hexagonal Ga2S3 in P61, +2% biaxial strain in the (11-20) plane, other dimensions held | r²SCAN (remark: without LO-TO splitting) | highest zone-center phonon: 402 cm-1 [experiment: unstrained Ga2S3 (Cc): highest zone-centre phonon = 407 cm⁻¹ (powder, Raman scattering)]